[GFN1-xTB (tight binding)] Mo3ReS8 in P-6m2 (remark: doubtful: it relaxed to a cell whose proportions differ from the given one's by over 8%; without LO-TO splitting): highest optical phonon frequency at Γ = 403 cm-1
[PBE] Ge7Sn in P3m1, -1.5% biaxial strain in the (0001) plane (remark: without LO-TO splitting): highest optical phonon frequency at Γ = 276 cm-1; vs expt.: Ge0.875Sn0.125 (alloy, diamond cubic, biaxially strained, Fd-3m): highest zone-centre phonon 295 cm⁻¹ (film, 125 K, Raman spectroscopy)
[PET-MAD-S 1.6 (machine-learned potential)] In2GaSb2Bi in Cm (remark: without LO-TO splitting): highest optical phonon frequency at Γ = 202 cm-1
[PET-OMat-S (machine-learned potential)] ScLi2 in I4/mmm (remark: without LO-TO splitting): highest optical phonon frequency at Γ = 369 cm-1
[PET-OMat-S (machine-learned potential)] PtCoNiSi6 in I4mm (remark: without LO-TO splitting): highest optical phonon frequency at Γ = 391 cm-1
[CHGNet 0.3.0 (machine-learned potential)] MgCdCu4O6 in Cm (remark: without LO-TO splitting): highest optical phonon frequency at Γ = 437 cm-1
[PET-MAD-S 1.6 (machine-learned potential)] Cd5S2SeTe2 in R3m, [0001] axis strained uniaxially by -2.25% (remark: without LO-TO splitting): highest optical phonon frequency at Γ = 282 cm-1
[PET-OMat-S+D3(BJ) (machine-learned potential)] Sn4S5Se3 in P3m1 (remark: without LO-TO splitting): highest optical phonon frequency at Γ = 341 cm-1
[LDA] lead(II) oxide in Pmn21, biaxial ε_∥ = -1.6%, (010) plane (remark: doubtful; without LO-TO splitting): highest optical phonon frequency at Γ = 417 cm-1
[LDA] MoSSe in P-6m2, -0.75% biaxial strain in the (0001) plane (remark: without LO-TO splitting): highest optical phonon frequency at Γ = 468 cm-1; vs expt.: MoSSe (Janus 2H-type monolayer, P3m1): highest zone-centre phonon 444 cm⁻¹ (monolayer, 10 K, Raman)
[r2SCAN] Ga3Li in Pm-3m (remark: without LO-TO splitting): highest optical phonon frequency at Γ = 319 cm-1
[SevenNet-0 (machine-learned potential)] HgMg7Te8 in Pm (remark: without LO-TO splitting): highest optical phonon frequency at Γ = 259 cm-1
[SevenNet-0 (machine-learned potential)] In3Al3As2Sb4 in Cm (remark: without LO-TO splitting): highest optical phonon frequency at Γ = 277 cm-1
[PBEsol] Al3In in I4/mmm (remark: without LO-TO splitting): highest optical phonon frequency at Γ = 254 cm-1
[PET-OMat-S (machine-learned potential)] Co3NiGeSi3 in Pm (remark: without LO-TO splitting): highest optical phonon frequency at Γ = 403 cm-1
[PET-OMat-S (machine-learned potential)] LaAgCoGe2 in I-4m2 (remark: without LO-TO splitting): highest optical phonon frequency at Γ = 218 cm-1
[AM05] rock-salt BaS in Fm-3m (remark: without LO-TO splitting): highest optical phonon frequency at Γ = 151 cm-1; vs expt.: highest zone-centre phonon 150 cm⁻¹ (infrared reflection TO mode)
[PET-MAD-S 1.6+D3(BJ) (machine-learned potential)] ScB7N8 in Cm (remark: without LO-TO splitting): highest optical phonon frequency at Γ = 1531 cm-1
[r2SCAN] Ge3Si in R3m (remark: without LO-TO splitting): highest optical phonon frequency at Γ = 403 cm-1
[SevenNet-l3i5 (machine-learned potential)] AgCrZrSe4 in P2/m (remark: without LO-TO splitting): highest optical phonon frequency at Γ = 255 cm-1
[PET-MAD-S 1.6+D3(BJ) (machine-learned potential)] antimony telluride in Pnma (remark: without LO-TO splitting): highest optical phonon frequency at Γ = 177 cm-1; vs expt.: Sb2Te3 (rhombohedral, R-3m): highest zone-centre phonon 165 cm⁻¹ (Raman spectroscopy)
[PET-OMat-S (machine-learned potential)] NaBiTe2 in P3m1 (remark: without LO-TO splitting): highest optical phonon frequency at Γ = 165 cm-1
[PBE] ReO3-type tungsten trioxide, biaxial ε_∥ = +1%, (001) plane (remark: without LO-TO splitting): highest optical phonon frequency at Γ = 545 cm-1
[PET-OMat-S (machine-learned potential)] Ti4NbN5 in I4/m (remark: without LO-TO splitting): highest optical phonon frequency at Γ = 574 cm-1
[rigid-ion Morse (force field)] cubic zirconia in Fm-3m, at 6 GPa (remark: without LO-TO splitting): highest optical phonon frequency at Γ = 735 cm-1; vs expt.: ZrO2 (monoclinic, P21/c) at ambient pressure: highest zone-centre phonon 757 cm⁻¹ (highest Raman-active mode, Raman spectroscopy)
[PBEsol] rutile magnesium fluoride in P42/mnm (remark: without LO-TO splitting): highest optical phonon frequency at Γ = 500 cm-1; vs expt.: highest zone-centre phonon 515 cm⁻¹ (polarized Raman scattering at room temperature)
[PET-OMat-S (machine-learned potential)] YSc2Ga3N6 in Cm (remark: without LO-TO splitting): highest optical phonon frequency at Γ = 652 cm-1
[GFN1-xTB (tight binding)] tungsten diselenide, 2D form (remark: without LO-TO splitting): highest optical phonon frequency at Γ = 268 cm-1
[SCC-DFTB (tight binding)] open-framework silicon (Si24) in Cmcm, biaxial ε_∥ = -0.75%, (001) plane (remark: without LO-TO splitting): highest optical phonon frequency at Γ = 529 cm-1; vs expt.: unstrained Si (Fd-3m): highest zone-centre phonon 520.9 cm⁻¹ (Raman)
[optB88-vdW] AsBi3 in Cm (remark: without LO-TO splitting): highest optical phonon frequency at Γ = 151 cm-1
[MACE-MPA-0 (machine-learned potential)] MgZrBi2 in R-3m (remark: without LO-TO splitting): highest optical phonon frequency at Γ = 165 cm-1
[r2SCAN] BaLiAgGeSe4 in I-4, under uniaxial strain of +3% in the [001] direction, other dimensions fixed (remark: without LO-TO splitting): highest optical phonon frequency at Γ = 300 cm-1